First-principles data

Sc2VNi9 [P4/mmm]
functional: r2SCAN+rVV10
density of electronic states g(E) within roughly 0.4 eV on either side of the Fermi level: 0.670 states/eV per atom

Ca2CdSbBi(100) surface [Cmc2_1], slab thickness = 4.7 Å
functional: HSE06 hybrid DFT
remark: doubtful: it includes the strain energy of another functional's geometry
specific surface energy: 0.7 J/m^2

Ca3ScCoO6 [R-3c], Ir substitutional on Co, 1 of 4 replaced
functional: GGA-PBEsol
substitution energy: 1.6 eV

SrGaBi [Pnma]
functional: HSE06 hybrid DFT
density of electronic states g(E) within roughly 0.4 eV on either side of the Fermi level: 0.128 states/eV per atom

MgPbSSe [P2/m], neutral Mg antisite on the Pb site (next to 2 S and 4 Se), 32 atoms/cell
functional: HSE06 hybrid DFT
computed largest spacing between adjacent energy levels near the Fermi level: 1.574 eV
computed gap between the highest occupied and lowest unoccupied levels: 1.574 eV

MgYRh [Pnma]
functional: GGA-PBEsol
formation enthalpy: -0.6 eV per atom

ZrIrAs(11-20) surface [P-6m2], slab thickness = 6.5 Å
functional: PET-MAD-S 1.6 (machine-learned potential)
specific surface energy: 1.6 J/m^2

In4Ga3PAs6 [P1], neutral In-on-Ga antisite (site 1 of 3), 28-atom cell, from the pure elements
functional: GGA-PBEsol
defect formation energy: 0.3 eV

Hf5RuRh4 [P4/mmm]
functional: GGA-PBEsol
computed Eg: 0.0 eV

AgAlSSe [I2_12_12_1], Hg substitutional on Al, 1 of 8 replaced
functional: r2SCAN meta-GGA
lattice parameter a: 5.764 Å
cell length b: 5.944 Å
lattice parameter c: 10.85 Å
average bond length at the dopant site (4 nearest neighbors): 2.582 Å
per-atom volume change ΔV/V0: 1.789 %

Y3InO [P6_3/mmc], neutral O vacancy, 30 atoms/cell
functional: r2SCAN meta-GGA
density of electronic states g(E) within roughly 0.4 eV on either side of the Fermi level: 0.858 states/eV per atom

CdSnSeTe [R3m]
functional: rev-vdW-DF2
remark: without LO-TO splitting
highest phonon wavenumber at q = 0 (without LO–TO splitting): 169 cm-1

Ra2TeF2 [I4/mmm], As substitutional on Te, 1 of 5 replaced
functional: r2SCAN+D3(BJ)-ATM
remark: doubtful: the cell's symmetry or starting geometry may have kept it from a lower structure
substitution energy: 2.7 eV

γ-GaSe [R3m], Mg substitutional on Se (site 1 of 2), 1 of 14 replaced
functional: r2SCAN+rVV10
computed largest spacing between adjacent energy levels near the Fermi level: 0.483 eV
computed gap between the highest occupied and lowest unoccupied levels: 0.000 eV
measured: undoped GaSe (R3m): band gap 2.1 eV (Photoluminescence)

ordered PbS0.75Se0.25 [Cmmm], Sn substitutional on Pb (next to 5 S and 1 Se), 1 of 16 replaced
functional: r2SCAN+rVV10
substitution energy: 0.5 eV

ZrCl2I2 [P2/c]
functional: DFT-LDA
computed largest spacing between adjacent energy levels near the Fermi level: 1.982 eV
computed gap between the highest occupied and lowest unoccupied levels: 1.982 eV

In2GaPAs2 [Pm], neutral In-on-Ga antisite (next to 3 As and 1 P), 24-atom cell, from the pure elements
functional: PET-OMAD-S (machine-learned potential)
defect formation energy: 0.2 eV

Zr4GaCo [I422]
functional: PBEsol+DMFT
highest long-lived on-site d-electron moment in the paramagnetic (PM) phase: 0.178 μ_B
maximum short-time (τ = 0) d-shell moment: 1.460 μ_B
quasiparticle mass renormalization: 1.080

LiAlSi2O6 [C2/c], (001) surface, 7.4 Å film
functional: GGA-PBEsol
EA: 3.2 eV

IrRh3 [I4/mmm]
functional: OFR2
density of electronic states g(E) within roughly 0.4 eV on either side of the Fermi level: 1.219 states/eV per atom

Si8CGe7 [Cm], Sb substitutional on Si (site 6 of 6), 1 of 24 replaced
functional: r2SCAN meta-GGA
remark: doubtful: a label or description may not fit the structure that was computed
mean shortest interatomic distance from the doping site: 2.582 Å

Ba2Zn4Ga3Si [P-4m2], neutral Zn vacancy (site 3 of 3), 30 atoms/cell
functional: GGA-PBEsol
density of electronic states g(E) within roughly 0.4 eV on either side of the Fermi level: 0.482 states/eV per atom

Cd6HgTe7 [R3m], neutral Te antisite on the Cd site (site 5 of 6), supercell size: 42 atoms, reference: pure elements
functional: DFT-LDA
remark: doubtful: it includes the strain energy of another functional's geometry
defect formation energy: 1.9 eV

Ta2NbAsP2 [Amm2]
functional: r2SCAN+D3(BJ)-ATM
density of electronic states g(E) within roughly 0.2 eV on either side of the Fermi level: 0.159 states/eV per atom

In2GaP2As(100) surface [I-4m2], slab thickness = 8.2 Å
functional: HSEsol
computed direct band gap: 1.677 eV

ordered ZnAl0.25In0.75NO [P1]
functional: N12-SX
median optical excitation energy: 8.110 eV

ordered ScTe0.5S0.5 [R3m]
functional: mBEEF
remark: doubtful: the average over energy may be far from the value at the Fermi level itself, and can even change the other way
density of electronic states g(E) within roughly 0.4 eV on either side of the Fermi level: 0.390 states/eV per atom

Sr2Ni2As2N(010) surface [C2/m], slab thickness = 7.9 Å
functional: GGA-PBEsol
specific surface energy: 1.1 J/m^2

ordered PtSe1.5Te0.5 [C2/m], 2D sheet, 2L
functional: rVV10
IP: 4.9 eV

RuCo3 [P-6m2], neutral Ru vacancy, 36-atom cell
functional: r2SCAN meta-GGA
mean radial displacement of the defect's first coordination shell (positive outward): -0.040 Å
largest host-atom relaxation distance: 0.056 Å

Ba2MgAl2As4 [C2/m]
functional: r2SCAN meta-GGA
volume per atom: 26 Å^3/atom

La2Ni3Si2(100) surface [C2/m], slab thickness = 9.5 Å
functional: r2SCAN+rVV10
specific surface energy: 1.4 J/m^2